Simulation summary

PBE predicts that orthorhombic NbWHfN3 (No. 44) has a cell volume per atom of 10.9 Å³/atom.
PET-OMat-S (machine-learned potential) predicts that trigonal TiSiO4 (No. 164) (P = 4 GPa) has a cell volume per atom of 19.9 Å³/atom.
PBEsol predicts that trigonal Ta2N (No. 164) has a cell volume per atom of 13.2 Å³/atom.
PBEsol gives ZrTi2N3 (Cmcm) a cell volume per atom of 10.3 Å³/atom.
rev-vdW-DF2 predicts that orthorhombic GeSiCSn (No. 25) (P = 16 GPa) has a cell volume per atom of 16.2 Å³/atom.
MACE-MPA-0 (machine-learned potential) predicts that orthorhombic Ti2N2O (No. 36) has a cell volume per atom of 16.9 Å³/atom.
TPSS predicts that rhombohedral NiTi (No. 166) (P = 9 GPa) has a cell volume per atom of 12.7 Å³/atom. In experiments on NiTi (P21/m) at ambient pressure, the volume is 13.68 Å³/atom (diffraction).
PBEsol predicts that rhombohedral Mg6TeSO12 (No. 148) has a cell volume per atom of 10.4 Å³/atom.
rigid-ion Morse (force field) predicts that rock-salt SrO (Fm-3m) (+2% uniaxial strain along [001]) has a cell volume per atom of 17.3 Å³/atom. In the lab, unstrained SrO (Fm-3m) shows a volume of 17.19 Å³/atom (298 K, diffraction).
PBE gives monoclinic Ni3Co4FeMg18 (No. 8) a cell volume per atom of 17.8 Å³/atom.
r²SCAN gives hcp Ag (No. 194) a cell volume per atom of 17.3 Å³/atom. As measured, it has a volume of 17.81 Å³/atom (diffraction).
LDA gives rhombohedral ordered Sn0.5Ge0.5Te (No. 160) a cell volume per atom of 27.6 Å³/atom.
r2SCAN+rVV10 predicts that 1T-TaS2 has a cell volume per atom of 19.5 Å³/atom. As measured, TaS2 (Fmm2) has a volume of 35.06 Å³/atom (diffraction).
PBE gives SnHf2N4 (Imma) a cell volume per atom of 13.6 Å³/atom.
PET-OMat-S (machine-learned potential) predicts that Mn2CoNi (P4/mmm) has a cell volume per atom of 12.0 Å³/atom.
rev-vdW-DF2 predicts that α-GeSe (-2% isotropic strain within the (100) plane) has a cell volume per atom of 22.8 Å³/atom. In the lab, unstrained GeSe (Pnma) shows a volume of 22.91 Å³/atom (diffraction).
PBE predicts that monoclinic Co2SSb2O (No. 6) (-1.5% isotropic strain within the (010) plane) has a cell volume per atom of 15.7 Å³/atom.
r²SCAN predicts that hexagonal MoHfCN (No. 174) has a cell volume per atom of 11.9 Å³/atom.
PBE predicts that tetragonal PdAgNaH4 (No. 129) has a cell volume per atom of 12.1 Å³/atom.
PBE predicts that NiSi2 (Fm-3m) (-2% biaxial strain in the (111) plane) has a cell volume per atom of 13.1 Å³/atom. When unstrained NiSi2 (Fm-3m) is measured, the volume is 13.17 Å³/atom (diffraction).
MACE-MPA-0 (machine-learned potential) gives orthorhombic MoIrO5 (No. 38) (-2.4% isotropic strain within the (001) plane) a cell volume per atom of 13.2 Å³/atom.
PBEsol gives hcp Sr a cell volume per atom of 52.3 Å³/atom. As measured, Sr (Fm-3m) has a volume of 56.32 Å³/atom (diffraction).
MACE-MPA-0 (machine-learned potential) predicts that tetragonal ordered HfGe0.5Si0.5O4 (No. 119) has a cell volume per atom of 11.4 Å³/atom.
PBE predicts that PdBi2 (P31m) has a cell volume per atom of 27.0 Å³/atom. Experiment gives PdBi2 (I4/mmm) a volume of 24.46 Å³/atom (diffraction).
PBE predicts that rhombohedral ordered ZrCoP0.5Sb0.5 (No. 160) (P = 1.5 GPa) has a cell volume per atom of 17.0 Å³/atom.
r²SCAN predicts that MnP-type PtGe (Pnma) has a cell volume per atom of 16.4 Å³/atom. Experimentally, PtGe (Pnma) has a volume of 16.14 Å³/atom (diffraction).
PBEsol predicts that Cu5AuSn2 (Amm2) (+0.5% biaxial strain in the (010) plane) has a cell volume per atom of 14.8 Å³/atom.
PBE gives Sn5ZnSe6 (R3) a cell volume per atom of 33.0 Å³/atom.
PET-MAD-S 1.6 (machine-learned potential) predicts that orthorhombic WTaN2 (No. 25) (33% unlike-species pairs, Pmm2 ordering) has a cell volume per atom of 10.4 Å³/atom.
PW91 gives Ca3SbN (Pm-3m) (+2% uniaxial strain along [110]) a cell volume per atom of 23.2 Å³/atom. Experimentally, unstrained Ca3SbN (Pm-3m) has a volume of 22.87 Å³/atom (diffraction).
PET-OMat-S (machine-learned potential) gives tetragonal Al3AgNi3Fe (No. 99) a cell volume per atom of 12.5 Å³/atom.
PET-OMat-S (machine-learned potential) gives tetragonal AlFeLa2O6 (No. 123) a cell volume per atom of 11.3 Å³/atom.